Simulation summary

| Compound | Symmetry | Case | Method | Remark | Result | measured |
|---|---|---|---|---|---|---|
| Pb3SnS4 | Pm-3m | - | DFT-PBEsol | - | volume per atom 25.2 Å³/atom | - |
| Sb$_4$MnSe$_8$ | R-3m, no. 166 | +1.6% biaxial strain in the (0001) plane | DFT-PBEsol | - | lattice strain perpendicular to the (0001) planes -1.428 % | - |
| Y$_2$MnNi$_4$As$_3$ | P-4m2, no. 115 | - | DFT-PBEsol | - | E$_f$ -0.75 eV atom⁻¹ | - |
| mercury(II) cyanamide (HgCN$_2$) | P2$_1$/c, no. 14 | -1.5% biaxial strain in the (001) plane | DD-r²SCANH | - | calculated direct gap E$_g$,dir 3.855 eV; median energy of optical transitions 8.351 eV | - |
| plutonium dodecaboride (PuB$_{12}$) | Fm-3m, no. 225 | +2% uniaxial strain along [001] | PBEsol+SOC | - | magnetic moment 0.29 μB per atom | - |
| Zn$_2$InSb$_2$ | P-3m1, no. 164 | - | DFT (LDA) | - | calculated E$_{gap}$ 0.00 eV | - |
| sodium carbide (NaC) | I4$_1$/acd, no. 142 | - | PET-OMat-S (machine-learned potential) | - | volume per atom 18.2 Å³/atom | volume 18.29 Å³/atom (diffraction) |
| Ti7Ga2O6 | C2/m | - | DFT-HSE06 | - | average DOS within approximately ±0.4 eV of the Fermi level 0.236 states/eV per atom | - |
| RhCu$_2$Al$_4$ | Cmmm, no. 65 | - | optB86b-vdW | - | average DOS within approximately ±0.2 eV of the Fermi level 0.244 states/eV per atom | - |
| V$_5$Ru$_4$Co | P4/mmm, no. 123 | -1.5% biaxial strain in the (001) plane | DFT-r2SCAN | - | lattice strain perpendicular to the (001) planes 1.752 % | - |
| Cu$_2$SnS$_2$Te | Imm2, no. 44 | - | DFT-r2SCAN | - | E$_f$ -0.32 eV atom⁻¹ | - |
| ZnCoC$_4$N$_4$Se$_4$ | I-4, no. 82 | - | DFT-HSE06 | - | effective mass of electrons 1.62 mₑ | - |
| Nb$_2$Ru$_3$Sn$_2$ | R3m, no. 160 | +2.25% shear strain between [1-100] and [11-20] | DFT (LDA) | - | calculated E$_{gap}$ 0.00 eV | - |
| BeHgGe$_2$As$_4$ | I-42m, no. 121 | - | rSCAN | - | average DOS within approximately ±0.2 eV of the Fermi level 0.047 states/eV per atom | - |
| 27H-SiC | P3m1 | -0.5% uniaxial strain along [11-20] | DFT-r2SCAN | - | strain energy per atom 0.406 meV per atom; longitudinal stress in uniaxial tension (+) or compression (−) -2.526 GPa | - |
| CrSi | P213 | - | vdW-DF | doubtful: the average over energy may be far from the value at the Fermi level itself, and can even change the other way | average DOS within approximately ±0.2 eV of the Fermi level 1.043 states/eV per atom | - |